First-principles data

ordered CaAl₁.₅Ga₂.₅ (space group Amm2, No. 38); GGA-PBEsol; mean atomic volume 20.2 Å3/atom
PtRu (space group R3̄m, No. 166); SevenNet-l3i5 (machine-learned potential); mean atomic volume 14.8 Å3/atom
barium indium oxide (space group Ima2, No. 46), -1% equibiaxial strain in (001); r2SCAN meta-GGA; mean atomic volume 16.9 Å3/atom [expt.: unstrained Ba2In2O5 (Ima2): volume 16.97 Å³/atom (diffraction)]
Ti₂V₂C₃ (space group R3m, No. 160); r2SCAN meta-GGA; mean atomic volume 10.6 Å3/atom
LaAuCu₂ (space group Cmcm, No. 63); SevenNet-l3i5 (machine-learned potential); mean atomic volume 19.6 Å3/atom
BaAlBO3F2 (space group P63/m); GGA-PBEsol; mean atomic volume 12.0 Å3/atom [expt.: volume 12.12 Å³/atom (diffraction)]
TaMn₂P₂ (space group I4/mmm, No. 139); r2SCAN meta-GGA; mean atomic volume 12.4 Å3/atom
Sr2LiZn2Sb3 (space group P63/mmc), at 0.5 GPa; r2SCAN meta-GGA; mean atomic volume 27.3 Å3/atom
rocksalt common salt (space group Fm3̄m, No. 225), +1.5% equibiaxial strain in (110); r2SCAN meta-GGA; mean atomic volume 22.0 Å3/atom [expt.: unstrained NaCl (Fm-3m): volume 22.43 Å³/atom (298 K, diffraction)]
HfTi₂Zn₂Al₂ (space group C2/m, No. 12); r2SCAN meta-GGA; mean atomic volume 16.3 Å3/atom
ordered Hg₀.₇₅Zn₀.₂₅S₀.₅Te₀.₅ (space group P3m1, No. 156), +1.2% equibiaxial strain in (0001); r2SCAN meta-GGA; mean atomic volume 29.5 Å3/atom
lead(II) carbonate (space group Pmmn, No. 59); rev-vdW-DF2; mean atomic volume 12.4 Å3/atom [expt.: PbCO3 (Pnma): volume 13.54 Å³/atom (diffraction)]